Computed values

| Formula | Symmetry | Case | Functional | Remark | Result | measured |
|---|---|---|---|---|---|---|
| CdZnO2 | - | (11-20) film, about 8 Å thick (on the ordered crystal's own axes), with Sn for the outermost Cd | HSE06@PBE | - | theoretical smallest direct gap 2.424 eV | - |
| VSeTe | P-3m1 | sheet, 3 layers | LDA | - | largest spin moment on one atom 1.076 μB | - |
| ordered Ba0.5Sr0.5TiO3 | P4/mmm | - | LDA | - | volume 11.9 Å³/atom | - |
| C3 Mo1 W2 | P-6m2 | neutral Mo_W center, periodic cell with 24 atoms | PBEsol | - | density of states within about 0.4 eV of the Fermi level 0.190 states/eV per atom | - |
| Bi2 O2 Te1 | I4/mmm | (101) surface plane, t_film = 11.4 Å | PBE+D4 | - | theoretical smallest direct gap 0.746 eV | - |
| 4H hexagonal Ag | - | - | PBE | - | density of states within about 0.2 eV of the Fermi level 0.278 states/eV per atom; mean Fermi velocity 13.64 10⁵ m/s | - |
| B1 PbTe | - | neutral v_Pb center, Te-rich limit, 32-atom supercell | MS2 | doubtful: it includes the strain energy of another functional's geometry | formation energy 1.28 eV | - |
| Ge2 Si2 Ti1 V1 | F222 | - | PBEsol | - | volume 14.0 Å³/atom | - |
| ordered TiSi0.5Ge0.5 | P-6m2 | (010) surface plane, t_film = 7.0 Å | PBEsol | - | surface energy 1.72 J/m2 | - |
| B6 P1 | R-3m | - | r²SCAN+D3(BJ) | - | theoretical band gap 2.67 eV | band gap = 3.35 eV |
| ordered NbAs0.25P0.75 | C2 | Si_P center (site 1 of 2), with 16.7% silicon | r²SCAN | - | lattice constant a 4.783 Å; lattice constant b 11.50 Å; lattice constant c 4.783 Å; mean distance from the doped site to its 6 nearest neighbours 2.604 Å; change in volume per atom 0.726 % | - |
| Hg1 Pb1 Te2 | R3m | 2D form, layer count 3 | PET-OMat-S+D3(BJ) (machine-learned potential) | - | cleavage energy 0.36 J/m2 | - |